DFT results

formula; space group; case; theory; remark; result; expt.
MnFe4Pt15; P4/mmm, #123; -; SOGGA; -; "mean density of states in a window of roughly ±0.4 eV centred on EF 1.036 states/eV per atom; spin polarisation of the electronic states near the Fermi level -30.55 %; maximum local spin moment 3.784 μ_B"; -
Fe2Co5Ni5; C2/m, #12; (010) biaxial strain, ε = +1%; PBEsol; -; "mean density of states in a window of roughly ±0.4 eV centred on EF 1.064 states/eV per atom; spin polarisation of the electronic states near the Fermi level -57.71 %; maximum local spin moment 2.670 μ_B; E(ε) − E(0) 1.797 meV atom⁻¹; average in-plane stress (tensile positive) 2.690 GPa"; -
NiAg2Cu2Ir2; P1, #1; Cm ordered phase, 46% dissimilar pairs; EV93; doubtful: the average over energy may be far from the value at the Fermi level itself, and can even change the other way; mean density of states in a window of roughly ±0.4 eV centred on EF 0.835 states/eV per atom; -
PdAg2Cu3Sn6; P3m1, #156; +2% [0001] uniaxial strain; r2SCAN; -; "mean density of states in a window of roughly ±0.4 eV centred on EF 0.351 states/eV per atom; E(ε) − E(0) 2.498 meV atom⁻¹; tension-positive uniaxial stress 2.074 GPa"; -
TaAlSi; P21/m; -; r2SCAN; -; mean density of states in a window of roughly ±0.4 eV centred on EF 0.337 states/eV per atom; -
Na2Fe2OSe2; I4/mmm, #139; uudd state; GAM; -; "mean density of states in a window of roughly ±0.4 eV centred on EF 0.397 states/eV per atom; maximum local spin moment 3.440 μ_B; energy difference E − E(ferromagnetic start) -2.872 meV per Fe atom"; Na2Fe2OSe2 (I4/mmm): ordered moment = 3 μB (powder, for Fe, 57Fe Mössbauer hyperfine field extrapolated to 0 K)
In3AsSb2; P-3m1, #164; P3m1 ordered phase, 33% dissimilar pairs; MS-PBEl; doubtful: a label or description may not fit the structure that was computed; mean density of states in a window of roughly ±0.4 eV centred on EF 0.526 states/eV per atom; -
Mn4Co8ZnIn3; Pm-3m, #221; (110) biaxial strain, ε = -0.5%; HSE06; -; "mean density of states in a window of roughly ±0.4 eV centred on EF 0.456 states/eV per atom; spin polarisation of the electronic states near the Fermi level -53.52 %; maximum local spin moment 3.918 μ_B"; -